Relaxed structures from a DFT study of Ir on Te's site in TeO2 (P41212)

They can include metastable forms and reference structures, such as a clean host or a free molecule. Learned potentials proposed many of the starting structures, and made any amorphous part.

A periodic cell (IrO32Te15, net moment 1 μB), relaxed in DD-RSH-CAM with forces of up to 0.24 eV/Å left:
48
Lattice="-9.6885 0 0 0 -9.6885 0 -4.8443 -4.8443 7.7035" pbc="T T T"
Te -9.52 -4.672 0.012
Te -4.66 -4.684 0.026
Ir -9.495 -9.402 0.221
O -3.185 -1.107 0.449
O -3.134 -5.957 0.596
O -7.994 -5.945 0.556
O -8.067 -1.036 0.627
O -4.194 -8.368 1.36
O -9.02 -3.53 1.382
O -4.089 -3.502 1.357
O -9.064 -8.258 1.685
Te -2.605 -2.233 1.784
Te -7.484 -7.078 1.935
Te -2.605 -7.117 1.945
Te -7.496 -2.215 1.91
O -10.673 -10.197 2.055
O -6.096 -10.437 2.483
O -10.939 -5.604 2.462
O -6.063 -5.497 2.474
O -3.554 -11.304 3.23
O -8.542 -11.418 3.348
O -3.696 -6.595 3.342
O -8.449 -6.455 3.386
Te -9.84 -9.851 3.717
Te -5.024 -9.893 3.884
Te -5.008 -5.08 3.918
Te -9.894 -5.039 3.876
O -11.456 -8.585 4.324
O -6.606 -8.677 4.432
O -11.587 -3.915 4.436
O -6.56 -3.828 4.522
O -10.595 -11.087 4.884
O -5.435 -11.107 5.22
O -5.537 -6.273 5.237
O -10.347 -6.214 5.228
Te -12.01 -12.321 5.689
Te -11.932 -7.485 5.737
Te -7.105 -7.484 5.76
Te -7.028 -12.384 5.889
O -13.284 -8.979 6.311
O -8.432 -9.046 6.32
O -8.463 -4.109 6.307
O -13.414 -4.178 6.425
O -10.862 -12.775 7.069
O -10.849 -8.025 7.141
O -6.057 -7.997 7.197
O -6.042 -12.908 7.382
Te -9.574 -14.319 7.692

A periodic cell (IrO32Te15, charge -1), relaxed in DD-RSH-CAM with forces of up to 0.16 eV/Å left:
48
Lattice="-9.6885 0 0 0 -9.6885 0 -4.8443 -4.8443 7.7035" pbc="T T T"
Te -4.7 -9.492 0.006
Te -9.473 -4.676 0.025
Te -4.614 -4.657 0.042
Ir -9.506 -9.453 0.24
O -3.086 -1.101 0.45
O -3.099 -5.961 0.596
O -7.96 -5.939 0.575
O -7.984 -1.054 0.588
O -4.138 -8.382 1.369
O -8.971 -3.528 1.386
O -4.034 -3.487 1.362
O -9.068 -8.219 1.643
Te -2.498 -2.177 1.821
Te -2.56 -7.113 1.946
Te -7.434 -2.211 1.893
Te -7.507 -7.119 1.952
O -10.704 -10.236 2.124
O -6.053 -10.412 2.495
O -10.905 -5.587 2.474
O -6.022 -5.513 2.507
O -3.527 -11.282 3.233
O -8.493 -11.412 3.32
O -3.646 -6.598 3.348
O -8.434 -6.446 3.408
Te -9.801 -9.87 3.763
Te -4.964 -9.884 3.89
Te -4.968 -5.059 3.929
Te -9.877 -5.006 3.898
O -11.413 -8.549 4.343
O -6.548 -8.642 4.448
O -11.544 -3.894 4.437
O -6.533 -3.822 4.52
O -10.498 -11.051 4.949
O -5.395 -11.088 5.223
O -10.321 -6.178 5.259
O -5.478 -6.231 5.283
Te -12.118 -12.474 5.809
Te -11.903 -7.461 5.751
Te -7.051 -7.461 5.778
Te -7.013 -12.375 5.89
O -13.248 -8.973 6.323
O -8.383 -9.015 6.333
O -13.373 -4.144 6.332
O -8.472 -4.093 6.303
O -10.893 -12.882 7.157
O -10.817 -8.003 7.154
O -6.001 -7.981 7.21
O -6.064 -12.917 7.366

A periodic cell (IrO32Te15, charge -2, net moment 1 μB), relaxed in DD-RSH-CAM with forces of up to 0.18 eV/Å left:
48
Lattice="-9.6885 0 0 0 -9.6885 0 -4.8443 -4.8443 7.7035" pbc="T T T"
Ir -9.175 -9.207 0.005
Te -4.668 -4.664 0.002
Te -9.569 -4.633 0.006
O -7.881 -1.029 0.491
O -3.12 -5.994 0.558
O -3.082 -1.122 0.572
O -8.204 -6.006 0.668
O -4.154 -8.403 1.362
O -9.023 -3.484 1.353
O -4.129 -3.549 1.366
O -9.259 -8.363 1.81
Te -2.577 -7.141 1.904
Te -7.486 -2.158 1.877
Te -7.721 -7.253 1.958
Te -2.556 -2.211 1.963
O -10.882 -5.602 2.437
O -6.088 -5.566 2.4
O -6.141 -10.337 2.476
O -11.086 -10.377 2.579
O -8.601 -11.368 3.272
O -3.768 -11.432 3.29
O -3.646 -6.598 3.3
O -8.481 -6.52 3.494
Te -5.01 -9.848 3.843
Te -9.851 -5.001 3.848
Te -5.019 -5.049 3.774
Te -9.903 -9.863 3.923
O -11.353 -3.62 4.202
O -6.595 -8.596 4.406
O -11.446 -8.481 4.413
O -6.523 -3.738 4.419
O -5.546 -6.224 5.121
O -5.496 -10.966 5.221
O -10.439 -10.944 5.287
O -10.452 -6.025 5.265
Te -12.065 -12.545 5.747
Te -7.057 -7.387 5.737
Te -6.977 -12.327 5.836
Te -11.984 -7.407 5.81
O -13.141 -4.414 5.925
O -13.231 -9.001 6.363
O -8.383 -8.971 6.353
O -8.303 -4.18 6.365
O -10.799 -12.985 7.039
O -5.953 -7.907 7.123
O -5.825 -12.726 7.197
O -10.828 -7.948 7.151
Te -9.484 -14.399 7.688

A periodic cell (IrO32Te15, charge -3), relaxed in DD-RSH-CAM with forces of up to 0.22 eV/Å left:
48
Lattice="-9.6885 0 0 0 -9.6885 0 -4.8443 -4.8443 7.7035" pbc="T T T"
Ir -9.013 -9.014 0.001
Te -4.675 -4.675 0
Te -9.593 -4.583 0.004
O -3.119 -6.008 0.549
O -7.825 -0.942 0.515
O -3.019 -1.139 0.612
O -8.256 -5.907 0.705
O -9.054 -3.384 1.307
O -4.134 -8.425 1.363
O -4.114 -3.554 1.351
Te -7.888 -7.34 1.85
O -9.467 -8.356 1.886
Te -2.547 -7.144 1.894
Te -7.477 -2.112 1.87
Te -2.536 -2.225 2.015
O -6.038 -5.567 2.345
O -10.895 -5.587 2.433
O -6.113 -10.328 2.48
O -11.096 -10.417 2.659
O -3.791 -11.448 3.298
O -8.564 -11.343 3.285
O -3.618 -6.609 3.295
O -8.514 -6.51 3.449
Te -4.998 -5.06 3.728
Te -4.991 -9.835 3.851
Te -9.845 -5.003 3.851
Te -9.906 -9.841 3.977
O -11.351 -3.666 4.254
O -6.601 -8.632 4.405
O -11.453 -8.459 4.409
O -6.498 -3.716 4.419
O -5.574 -6.247 5.048
O -5.484 -10.954 5.225
O -10.432 -6.048 5.272
O -10.413 -10.881 5.36
Te -7.069 -7.379 5.689
Te -6.956 -12.318 5.835
Te -11.987 -7.39 5.811
O -13.194 -4.619 5.82
Te -12.18 -12.728 5.851
O -13.268 -8.977 6.342
O -8.397 -8.959 6.354
O -8.226 -4.21 6.398
O -10.749 -13.097 6.999
O -5.982 -7.862 7.092
O -5.783 -12.668 7.187
O -10.85 -7.962 7.156
Te -9.427 -14.438 7.699

A periodic cell (IrO32Te15, charge -4, net moment 1 μB), relaxed in DD-RSH-CAM with forces of up to 0.21 eV/Å left:
48
Lattice="-9.6885 0 0 0 -9.6885 0 -4.8443 -4.8443 7.7035" pbc="T T T"
Te -4.578 -9.598 0.013
Ir -9.005 -9.004 0.001
Te -4.69 -4.689 0.001
O -7.75 -0.863 0.501
O -3.174 -6.053 0.581
O -3.003 -1.147 0.639
O -8.279 -5.903 0.722
O -8.96 -3.269 1.144
O -4.126 -3.547 1.336
O -4.279 -8.498 1.436
Te -7.878 -7.336 1.849
Te -7.448 -2.089 1.832
O -9.451 -8.362 1.887
Te -2.533 -7.127 1.968
Te -2.522 -2.253 2.024
O -6.046 -5.496 2.332
O -6.095 -10.331 2.495
O -10.974 -5.734 2.499
O -11.057 -10.471 2.659
O -8.547 -11.33 3.249
O -3.773 -11.452 3.305
O -3.694 -6.645 3.336
O -8.482 -6.495 3.458
Te -5.009 -5.039 3.735
Te -4.97 -9.815 3.852
Te -9.768 -4.928 3.851
Te -9.885 -9.853 3.97
O -11.338 -3.637 4.242
O -6.608 -8.619 4.401
O -11.49 -8.538 4.369
O -6.487 -3.704 4.455
O -5.627 -6.213 5.045
O -5.486 -10.941 5.208
O -10.578 -6.131 5.204
O -10.343 -10.893 5.372
Te -11.971 -7.376 5.736
Te -7.097 -7.367 5.679
Te -12.175 -12.719 5.849
O -13.204 -4.601 5.822
Te -6.933 -12.293 5.872
O -13.344 -9.121 6.268
O -8.393 -8.97 6.368
O -8.115 -13.803 6.56
O -10.749 -13.121 6.983
O -10.899 -8.017 7.124
O -5.994 -7.845 7.067
O -5.709 -12.593 7.205
Te -14.443 -9.421 7.691

A periodic cell (IrO32Te15, charge -5), relaxed in DD-RSH-CAM with forces of up to 0.15 eV/Å left:
48
Lattice="-9.6885 0 0 0 -9.6885 0 -4.8443 -4.8443 7.7035" pbc="T T T"
Te -4.602 -9.631 0.006
Te -4.625 -4.778 0.115
Ir -9.095 -8.948 0.181
O -3.024 -1.17 0.644
O -7.939 -0.893 0.554
O -8.281 -5.86 0.738
O -3.139 -5.933 0.734
O -9.129 -3.397 1.315
O -4.144 -8.447 1.355
O -4.207 -3.521 1.409
Te -7.914 -7.399 1.782
Te -7.511 -2.17 1.817
Te -2.525 -7.148 2.008
O -5.749 -5.738 2.039
Te -2.544 -2.269 2.038
O -9.463 -8.438 2.142
O -10.814 -5.601 2.402
O -6.125 -10.392 2.554
O -11.068 -10.479 2.662
O -8.603 -11.383 3.233
O -3.762 -11.443 3.326
O -8.468 -6.431 3.416
O -3.481 -6.638 3.453
O -6.974 -3.837 3.451
Te -5.403 -4.831 3.6
Te -9.766 -5.027 3.826
Te -5.002 -9.811 3.878
Te -9.858 -9.961 3.996
O -11.46 -3.7 4.209
O -11.434 -8.565 4.431
O -6.612 -8.672 4.452
O -5.914 -6.124 4.873
O -10.431 -6.087 5.205
O -10.442 -11.069 5.31
O -5.347 -10.928 5.286
Te -7.152 -7.402 5.708
Te -12.137 -12.653 5.78
Te -11.967 -7.408 5.761
Te -6.639 -12.506 5.905
O -13.267 -4.439 5.998
O -13.272 -8.993 6.36
O -8.256 -4.357 6.388
O -8.293 -9.018 6.505
O -10.8 -13.142 7.002
O -5.909 -7.737 7.02
O -10.84 -7.95 7.098
O -5.713 -12.399 7.561
Te -14.467 -9.446 7.696

A periodic cell (IrO32Te15, charge -1, net moment 2 μB), relaxed in DD-RSH-CAM with forces of up to 0.11 eV/Å left:
48
Lattice="-9.6885 0 0 0 -9.6885 0 -4.8443 -4.8443 7.7035" pbc="T T T"
Te -4.667 -4.669 0.001
Te -9.541 -4.638 0.011
O -7.869 -0.932 0.494
O -3.128 -5.996 0.554
O -3.133 -1.146 0.56
O -8.134 -6.01 0.685
O -8.989 -3.451 1.318
O -4.17 -8.394 1.371
O -4.148 -3.566 1.379
O -9.165 -8.434 1.754
Te -2.592 -7.136 1.912
Te -2.583 -2.234 1.945
Te -7.478 -2.109 1.855
Te -7.59 -7.183 2.008
O -10.901 -5.608 2.438
O -11.095 -10.372 2.526
O -6.13 -10.334 2.478
O -6.168 -5.615 2.491
O -8.603 -11.346 3.242
O -3.755 -11.437 3.301
O -3.669 -6.609 3.306
O -8.524 -6.57 3.492
Te -5.032 -5.074 3.834
Te -9.867 -5.026 3.85
Te -9.92 -9.869 3.862
Te -5.005 -9.844 3.85
O -11.405 -3.663 4.207
O -6.594 -8.594 4.4
O -11.452 -8.507 4.399
O -6.501 -3.748 4.463
O -10.465 -11.001 5.214
O -5.492 -10.967 5.226
O -5.533 -6.243 5.179
O -10.457 -6.048 5.266
Te -12.003 -12.413 5.691
Te -11.98 -7.435 5.798
Te -7.073 -7.424 5.761
Te -6.95 -12.317 5.855
O -13.27 -4.317 5.951
O -13.225 -9.018 6.343
O -8.403 -8.996 6.33
O -8.28 -4.147 6.396
O -10.838 -12.967 7.014
O -5.98 -7.974 7.139
O -5.762 -12.702 7.212
O -10.831 -7.965 7.15
Te -9.476 -14.387 7.694
Ir -13.973 -13.978 7.694

A periodic cell (IrO32Te15, charge -5), relaxed in r2SCAN with forces of up to 0.37 eV/Å left:
48
Lattice="-9.6885 0 0 0 -9.6885 0 -4.8443 -4.8443 7.7035" pbc="T T T"
Te -4.652 -9.664 0.005
Te -4.693 -4.826 0.104
Ir -9.061 -8.934 0.177
O -7.93 -0.93 0.506
O -3.026 -1.192 0.607
O -3.119 -5.95 0.694
O -8.188 -5.86 0.697
O -9.154 -3.43 1.345
O -4.163 -8.466 1.375
O -4.247 -3.545 1.421
Te -7.836 -7.427 1.781
Te -7.478 -2.217 1.82
Te -2.486 -7.174 2.007
Te -2.506 -2.305 2.022
O -5.762 -5.764 2.071
O -9.462 -8.432 2.167
O -10.784 -5.575 2.377
O -6.103 -10.359 2.503
O -11.053 -10.454 2.629
O -3.75 -11.47 3.338
O -8.579 -11.411 3.269
O -8.421 -6.428 3.446
O -3.482 -6.597 3.455
O -6.938 -3.806 3.493
Te -5.32 -4.829 3.629
Te -9.725 -4.978 3.834
Te -4.97 -9.772 3.867
Te -9.835 -9.926 4.009
O -11.469 -3.672 4.187
O -6.659 -8.658 4.421
O -11.459 -8.532 4.401
O -5.842 -6.127 4.944
O -10.406 -6.061 5.234
O -10.466 -11.046 5.341
O -5.339 -10.924 5.289
Te -7.198 -7.377 5.722
Te -12.183 -12.6 5.781
Te -12.026 -7.359 5.759
Te -6.659 -12.531 5.885
O -13.265 -4.48 5.962
O -13.309 -8.999 6.315
O -8.296 -4.38 6.344
O -8.365 -9.042 6.455
O -10.829 -13.077 7.048
O -10.885 -7.935 7.124
O -5.964 -7.771 7.072
O -5.726 -12.383 7.598
Te -14.499 -9.5 7.693

A periodic cell (IrO32Te15, charge -4, atomic moments summing to 0.7 μB), relaxed in r2SCAN with forces of up to 0.13 eV/Å left:
48
Lattice="-9.6885 0 0 0 -9.6885 0 -4.8443 -4.8443 7.7035" pbc="T T T"
Ir -9.002 -9.002 0.001
Te -4.737 -4.738 0
Te -4.632 -9.631 0.053
O -3.148 -6.087 0.532
O -7.763 -0.913 0.458
O -3.009 -1.171 0.621
O -8.205 -5.922 0.675
O -9.008 -3.324 1.17
O -4.148 -3.58 1.363
O -4.279 -8.495 1.49
Te -7.8 -7.361 1.845
Te -7.425 -2.155 1.831
O -9.44 -8.374 1.919
Te -2.474 -7.153 1.961
Te -2.487 -2.299 2.022
O -6.049 -5.529 2.302
O -10.922 -5.674 2.449
O -6.094 -10.334 2.469
O -11.034 -10.448 2.628
O -3.757 -11.489 3.337
O -8.527 -11.394 3.293
O -3.642 -6.631 3.363
O -8.441 -6.49 3.486
Te -4.993 -5.009 3.72
Te -4.944 -9.787 3.851
Te -9.714 -4.876 3.852
Te -9.853 -9.839 3.983
O -11.332 -3.596 4.217
O -11.475 -8.487 4.343
O -6.645 -8.601 4.368
O -6.549 -3.684 4.412
O -5.604 -6.188 5.078
O -5.49 -10.937 5.233
O -10.518 -6.078 5.257
O -10.375 -10.895 5.402
Te -11.997 -7.317 5.744
Te -7.145 -7.331 5.682
O -13.215 -4.591 5.787
Te -12.201 -12.64 5.854
Te -6.998 -12.268 5.872
O -13.342 -9.121 6.214
O -8.425 -8.993 6.341
O -8.169 -4.161 6.534
O -10.768 -13.047 7.031
O -6.017 -7.852 7.084
O -5.756 -12.606 7.246
O -10.933 -7.993 7.174
Te -14.477 -9.475 7.651

A periodic cell (IrO32Te15, charge -2, atomic moments summing to 1 μB), relaxed in r2SCAN with forces of up to 0.16 eV/Å left:
48
Lattice="-9.6885 0 0 0 -9.6885 0 -4.8443 -4.8443 7.7035" pbc="T T T"
Te -4.642 -9.616 0.003
Ir -9.053 -9.06 0.027
Te -9.599 -4.636 0.001
O -3.081 -6.032 0.503
O -7.753 -0.84 0.479
O -3.051 -1.167 0.562
O -8.133 -5.958 0.672
O -9.042 -3.388 1.304
O -4.154 -8.424 1.393
O -4.162 -3.592 1.375
O -9.293 -8.348 1.848
Te -2.522 -7.178 1.894
Te -7.432 -2.121 1.854
Te -7.616 -7.227 1.978
Te -2.511 -2.262 1.987
O -10.832 -5.564 2.401
O -6.096 -5.615 2.373
O -6.066 -10.325 2.454
O -11.06 -10.381 2.558
O -3.748 -11.481 3.343
O -8.521 -11.371 3.312
O -3.596 -6.603 3.321
O -8.437 -6.512 3.545
Te -4.991 -5.034 3.771
Te -4.946 -9.82 3.873
Te -9.839 -4.935 3.875
Te -9.891 -9.835 3.951
O -11.413 -3.653 4.223
O -6.637 -8.617 4.375
O -11.469 -8.449 4.364
O -6.555 -3.702 4.362
O -5.55 -6.246 5.11
O -5.463 -10.958 5.275
O -10.462 -10.928 5.327
O -10.427 -6.018 5.307
Te -7.12 -7.373 5.718
Te -12.209 -12.597 5.832
Te -7.012 -12.306 5.827
Te -12.032 -7.375 5.791
O -3.65 -4.525 5.797
O -13.288 -9.02 6.278
O -8.456 -9.009 6.294
O -8.299 -4.221 6.342
O -10.819 -13.028 7.043
O -6.024 -7.93 7.143
O -5.84 -12.779 7.219
O -10.899 -7.951 7.184
Te -9.566 -9.57 7.696
